Calculated properties

crystal  space group  case  theory  result  experiment
InNaTe₂  I4/mcm  (100) surface plane  r²SCAN+rVV10  γ_surf 0.26 J m-2  -
Ge₂Te₃  C2/m  -  rev-vdW-DF2  V/N 34.3 A^3/atom  -
LaTlF₄  P4/mmm  -  Boltzmann equation in r²SCAN  average phonon linewidth-to-frequency ratio at room temperature from the Boltzmann transport equation with r2SCAN 8.38 %  -
SiTeS  P2₁/c  -  r²SCAN+rVV10  bulk modulus K 14 GPa  -
MgTaB4  P6/mmm  -  PBEsol  formation energy from the elements -0.49 eV atom⁻¹  -
BaCu₄TiO₁₇P₄  P42₁2  -  r²SCAN+U  largest site-resolved magnetic moment 0.73 Bohr magnetons; saturation magnetization 0.00 T; energy by which FM order is favored over the best competing order -4 meV per magnetic atom  ordered moment = 0.8 μB (for Cu, on each Cu site, at 1.5 K, by neutron diffraction, on a powder)
NbInSr₂O₆  P2₁/c  -  r2SCAN  V/N 13.4 A^3/atom  volume = 13.36 Å³/atom (diffraction)
Zn₆Cu₁₆Si₇  Fm3̄m  -  r2SCAN  formation energy from the elements 0.00 eV atom⁻¹  -
Co₄YCa  F4̄3m  -  r2SCAN  formation energy from the elements 0.05 eV atom⁻¹  -
Ti₂Tl₂O₇  C2/m  -  r2SCAN  shear modulus of elasticity 31 GPa; tensile modulus 85 GPa  -
GaGdCl  P3̄m1  -  r²SCAN+rVV10  formation energy from the elements -1.61 eV atom⁻¹  -
kesterite ZnCu₂GeS₄  I4̄  -  r²SCANh  V/N 18.5 A^3/atom  -
W₂GdTlO₈  C2/c  -  r²SCAN+U, with HSE06's ε∞  low-frequency dielectric constant 17.5  -
Sr16Cu8O23  P-1  -  r²SCAN+U  density ρ 5.43 g/cm3; energy above the convex hull of competing phases 13 meV per atom  -
In₂S  R3̄m  -  HSEsol  net magnetic moment μ 0.00 μB/atom  -
Co2Mn3O8  Pmn21  gap: HSE06, wavelength: 589, thickness: 500  an independent-particle absorption spectrum (r²SCAN+U, shifted to HSE06's gap)  theoretical absorption onset relative to the band gap 0.08 eV; index of refraction n for 589 nm light 2.78; birefringence (λ = 589 nm) 0.260  -
Fe6Ga5  C2/m  -  r2SCAN  net magnetic moment μ 1.35 μB/atom  -
CrMgSi₄O₁₀  P4/ncc  -  r²SCAN+U  density ρ 3.00 g/cm3; energy above the convex hull of competing phases 55 meV per atom  -
ZrTeSe  P3m1  -  HSE06  V/N 30.6 A^3/atom  -
MgSb  P4/nmm  -  r2SCAN  net magnetic moment μ 0.00 μB/atom  -
HgGa4As4Se  R3m  -  G0W0 with spin-orbit coupling  theoretical band gap 0.78 eV  -
L10 TiGa  P4/mmm  (110) surface  r2SCAN  γ_surf 1.59 J m-2  -
Ta8Mo  I4/mmm  (110) surface  r2SCAN  γ_surf 2.62 J m-2  -
Ti5N2  C2/c  -  r2SCAN  coherence length ξ of the defect-free superconductor calculated with the r2SCAN functional 1271 nm; London magnetic penetration depth of the defect-free crystal 110 nm; electron–phonon coupling constant times mean square phonon energy in r2SCAN 432 meV²; logarithmic average phonon frequency ω_log in r2SCAN 28.5 meV  -